First-principles data

LDA predicts that a neutral Ru-on-Lu antisite defect in LuRu2Si2 (lutetium ruthenium silicide) (I4/mmm) (supercell size: 25 atoms, reference: pure elements) (remark: doubtful: it includes the strain energy of another functional's geometry) has a defect formation energy of 4.68 eV. PBE gives the (11-20) facet of NiHI (P63/mmc) (thickness t = 8.8 Å) a surface energy σ of 0.23 J/m². PBE predicts that the (010) surface of ZrTi2FeNi2 (P21/m) (8.2 Å film) (remark: doubtful) has a DOS within ~0.2 eV of E_F of 0.804 states/eV per atom. r2SCANh gives the (11-20) facet of CdHfO3 (cadmium hafnium oxide) (R3c) (thickness t = 5.5 Å) an electron affinity χ of 3.29 eV. r²SCAN gives D019 Fe3Ga (P63/mmc) a DOS within ~0.2 eV of E_F of 0.503 states/eV per atom, a spin polarisation near the Fermi level of -34.68 % and a largest on-site spin moment of 2.468 μ_B. As measured, Fe3Ga (Fm-3m) has an ordered moment of 2.18 μB (for Fe, 298 K, site D). PW91 predicts that the (1 0 0) facet of ordered Ga0.4Al0.6P0.6As0.4 (Imm2) (thickness t = 7.9 Å) (remark: doubtful: it includes the strain energy of another functional's geometry) has a surface energy σ of 0.76 J/m². PBE gives LaYSb2 (R-3m) a lattice constant a of 4.514 Å, a c lattice constant of 22.03 Å, a ρ_calc of 6.041 g/cm³, a mean nearest-neighbor separation of 3.161 Å and a min. internuclear distance of 3.133 Å. PET-OMat-S (machine-learned potential) predicts that ordered Mg1.5Cd0.5MnO3 (Cm) has a Voigt–Reuss–Hill shear modulus of 33.42 GPa, a Young's modulus (Voigt–Reuss–Hill average) of 90.52 GPa and a highest Gamma-point phonon wavenumber of the calculated cell of 577.6 1/cm. HSE06@PBE gives CsI3 (cesium iodide) (Pnma) (remark: doubtful) a calculated largest energy gap near the Fermi level of 2.714 eV. Measurements on it find a band gap of 1.79 eV (single crystal). PBEsol predicts that the (1 0 0) facet of LiGaS2 (lithium gallium sulfide) (Pna21) (thickness t = 6.5 Å) has a surface energy σ of 0.53 J/m². PBEsol predicts that the (0001) surface of Mg3Au (P63/mmc) (8.5 Å film) has a surface energy σ of 0.94 J/m². r2SCAN+D3(BJ) predicts that a neutral Al vacancy (site 1 of 3) in ordered In0.25Al0.75N (P3m1) (32-atom supercell) (remark: doubtful: the moment doesn't fit the electron count, so bands are partly filled on this k-mesh) has a total spin magnetic moment of the cell of 2.58 μ_B and a largest on-site spin moment of 0.240 μ_B. PBEsol gives HfZr3CN3 (I4mm) a lattice constant a of 4.567 Å and a c lattice constant of 9.147 Å. PBEsol predicts that Zn substituting for Co in L11 CoPt (R-3m) (25% Zn) has a DOS within ~0.4 eV of E_F of 1.131 states/eV per atom, a spin polarisation near the Fermi level of -56.10 %, a total spin magnetic moment of the cell of 5.737 μ_B and a largest on-site spin moment of 1.741 μ_B. PBE predicts that neutral B in an interstitial position in Be-Cr compound Be2Cr (P63/mmc) (36-atom supercell) (remark: doubtful) has a DOS within ~0.4 eV of E_F of 0.369 states/eV per atom. PBE+D3(BJ) predicts that NiPS3 (C2/m) (remark: not the ground state) has a total magnetic moment per atom of 0.39 μB/atom. r²SCAN predicts that a Bi dopant on a Sn site in ordered Sn0.5Si0.5O2 (P-421m) (1-in-4 replacement) has a lattice constant a of 4.502 Å, a c lattice constant of 6.026 Å, an average bond length at the dopant site (6 nearest neighbors) of 2.162 Å and a volume change per atom of 3.371 %. r2SCAN+rVV10 gives an As dopant on a S site (3-fold site) in Sb2S3 (C2/m) (1-in-18 replacement) (remark: doubtful: it includes the strain energy of another functional's geometry) a substitutional energy of 1.43 eV. PBE predicts that Ta substituting for Nb in WNbSi4 (C2/m) (1 in 6) has a lattice constant a of 8.665 Å, a cell parameter along the b axis of 3.258 Å, a c lattice constant of 6.513 Å, an average bond length at the dopant site (10 nearest neighbors) of 2.681 Å and a volume change per atom of -0.013 %. PET-OMAD-S+D3(BJ) (machine-learned potential) gives a sheet of BiSbTe3 (C2/m) (2 layers) an energy of cleavage of 0.76 J/m². MACE-MPA-0+D3(BJ) (machine-learned potential) predicts that a neutral Zr-on-Hf antisite defect (site 1 of 2) in ordered Hf0.75Zr0.25O2 (I-42m) (supercell size: 24 atoms, reference: pure elements) has a defect formation energy of 0.63 eV. LDA predicts that GeSi2 (I-4m2) (remark: doubtful: it relaxed to a cell whose proportions differ from the given one's by over 8%) has a calculated electronic band gap of 0.42 eV. PBE predicts that a neutral Zn vacancy (site 4 of 4) in MgZn4O5 (Cm) (30-atom cell) has a mean outward NN displacement Δr around the defect of 0.224 Å and a maximum displacement of a host atom from its unrelaxed position of 0.245 Å. PBE predicts that ordered MgTe0.75Se0.25 (P-43m) has an average ε_∞ of 5.340, a long-wavelength refractive index n_∞ averaged over polarisation directions of 2.311 and a n_e − n_o of 0.000. PBEsol predicts that the (100) surface of HfTiGeSi3 (C2) (8.6 Å film) has a surface energy σ of 1.82 J/m². PBEsol+D3(BJ) gives the (0 1 0) facet of ordered CdS0.5Se0.5 (Pmc21) (thickness t = 7.3 Å) a calculated E_g^dir of 1.498 eV. PBEsol predicts that a Li dopant on a Mg site (site 1 of 2) in MgZn2O3 (magnesium zinc oxide) (P3m1) (1-in-6 replacement) has a substitutional energy of 3.32 eV. PBEsol predicts that the (10-10) facet of δ′-NbN (P63/mmc) (thickness t = 10.3 Å) has a DOS within ~0.2 eV of E_F of 0.513 states/eV per atom. LDA predicts that a sheet of Bi4S3Te3 (Cm) (2 layers) (remark: doubtful) has an ionisation energy of 4.86 eV. PBEsol predicts that the (11-20) facet of ScAlO3 (scandium aluminum oxide) (R3c) (thickness t = 7.6 Å) has an ionisation energy of 6.59 eV. PBE predicts that NaSbO3 (Fd-3m) has a lattice constant a of 10.39 Å. Experiment gives it a = 10.2 Å (cubic). r2SCAN+D3(BJ) gives a Bi dopant on a Se site (site 3 of 4) in ordered Hf0.5Zr0.25Ti0.25Se2 (P-3m1) (12.5% Bi-doped) a DOS within ~0.4 eV of E_F of 0.241 states/eV per atom.